| formula | space group | system | functional | remark | result | measured |
|---|---|---|---|---|---|---|
| cubic ThO2 | - | - | HSEsol | - | calculated band gap 6.07 eV | band gap = 5.75 eV |
| BaCrSb2 | I4/mmm | at 2 GPa | DFT (PBE) | - | average DOS within approximately ±0.2 eV of the Fermi level 0.731 states/eV per atom; maximum atom-resolved spin moment 3.194 Bohr magnetons | - |
| La3Ni2B2N3 | I4/mmm | +1.2% biaxial strain in the (001) plane | DFT (r2SCAN) | - | a-axis length 3.802 Å; length of lattice vector c 19.69 Å; mass density 6.976 g/cc; nearest-neighbor distance averaged over all atoms 2.029 Å; shortest La–neighbor distance in the first coordination shell 2.523 Å; longest La–X distance (X = first-shell neighbor) 2.689 Å | unstrained La3Ni2B2N3 (tetragonal, I4/mmm): a = 3.725 Å, density = 6.942 g/cm³ (calculated from X-ray cell) |
| Fe3Zn | Pm-3m | on the lattice of Fe3Ag | DFT (LDA) | doubtful | net magnetization 1.68 μB/atom | - |
| CdZnTiSe4 | I-4 | -1.5% biaxial strain in the (001) plane | DFT (PBEsol) | - | lattice strain perpendicular to the (001) planes 1.924 % | - |
| Mg2SSe | Pmn21 | - | revPBE | without LO-TO splitting | maximum zone-center phonon frequency (no LO-TO splitting) 333 cm⁻¹ | - |
| MgZnO2 | R-3m | -0.75% uniaxial strain along [0001] | DFT (r2SCAN) | - | static dielectric constant ε0 15.4 | - |
| Pb4S3Se | Pm | - | DFT (PBEsol) | - | formation energy per atom -0.53 eV/atom | - |
| Sb4PO4I | C2/m | - | MACE-MPA-0 (machine-learned potential) | - | Hill-averaged shear modulus GH 14.99 GPa; isotropic Young's modulus in the Voigt–Reuss–Hill (VRH) scheme 38.33 GPa; ν (Hill average) 0.279; longitudinal acoustic velocity (polycrystalline average) 2.924 km/s; polycrystalline transverse sound velocity 1.620 km/s; elastic Debye temperature θD 196.0 K | - |
| Sn2S3Se | P3m1 | -1% biaxial strain in the (0001) plane | PBE+D3(BJ) | - | calculated band gap 0.73 eV | - |
| Mo4S3Se3Te2 | Pm | - | DFT (LDA) | - | mh* (harmonic average over directions) 1.018 m0 | - |
| Mn2V2GeSi | P4mm | - | DFT (PBE) | not the ground state | calculated band gap 0.00 eV | - |
| TiCo2Al | P4/mmm | - | DFT (r2SCAN) | - | volume per atom 12.3 Å³/atom | - |
| Mn2AuAl | Pmmm | -0.75% biaxial strain in the (001) plane | DFT (PBEsol) | - | volume per atom 13.9 Å³/atom | - |
| W2MoO9 | Cmmm | +4.5% biaxial strain in the (001) plane | DFT (LDA) | doubtful: the gap is so narrow that the bands may be crossed or inverted | calculated min. direct gap 0.579 eV | - |
| PbHgS2 | R-3m | - | PBEsol+D3(BJ) | - | formation energy per atom -0.42 eV/atom | - |
| 2H-CuInO2 | P63/mmc | +1.6% biaxial strain in the (11-20) plane | DFT (r2SCAN) | - | calculated min. direct gap 0.841 eV | - |
| nitratine (NaNO3) | - | -0.5% uniaxial strain along [11-20] | DFT (PBEsol) | - | effective mass of electrons 2.44 m0 | - |
| Hg2STe | R3m | - | Stillinger-Weber (force field) | - | volume per atom 29.0 Å³/atom | - |
| CaAl2Ge2 | P-3m1 | - | DFT (PBE) | - | volume per atom 21.9 Å³/atom | volume = 21.68 Å³/atom (293 K, diffraction) |
| Al4Se3S | P3m1 | - | PBE+D3(BJ) | - | effective mass of electrons 0.48 m0 | - |
| Ga6N5P | Cm | +4.5% uniaxial strain along [010] | DFT (r2SCAN) | - | ΔE vs. the undeformed cell 18.92 meV/atom; uniaxial stress (tension positive) 10.51 GPa | - |
| Sr2MnO3Cl | P4/nmm | spins alternating (100) planes | DFT (PBEsol) | - | maximum atom-resolved spin moment 3.486 Bohr magnetons; ΔE vs. FM start 12.86 meV per Mn atom | - |
| VReSe4 | - | sheet | DFT (PBEsol) | - | mh* (harmonic average over directions) 1.364 m0 | - |
| Li5Fe2Mn5O12 | C2 | - | PBE+U | - | maximum atom-resolved spin moment 4.390 Bohr magnetons | - |
| monoclinic LiBO2 | - | - | PET-MAD-S 1.6 (machine-learned potential) | - | volume per atom 9.2 Å³/atom | volume = 9.26 Å³/atom (diffraction) |
| Nb4S5Se3 | P3m1 | - | LDA (VWN) | doubtful | average DOS within approximately ±0.4 eV of the Fermi level 0.704 states/eV per atom | - |
| PbGe5C2 | P3m1 | at 16 GPa | SCAN | - | volume per atom 15.5 Å³/atom | - |
| hexagonal LiI | - | -1.2% biaxial strain in the (0001) plane | DFT (PBE) | - | volume per atom 32.9 Å³/atom | unstrained LiI (Fm-3m): volume = 27.00 Å³/atom (diffraction) |
| TaNb3As2P2 | Cm | -1% biaxial strain in the (001) plane | MACE-MPA-0 (machine-learned potential) | - | volume per atom 16.3 Å³/atom | - |
| ZrNiSn | P-62m | - | DFT (PBE) | - | volume per atom 18.1 Å³/atom | ZrNiSn (F-43m): volume = 19.04 Å³/atom (diffraction) |
| SnSiO4 | Pmn21 | -1.2% biaxial strain in the (001) plane | PET-MAD-S 1.6 (machine-learned potential) | - | ΔE vs. the undeformed cell 3.556 meV/atom; average in-plane stress (σxx + σyy)/2 (tensile > 0) -4.791 GPa | - |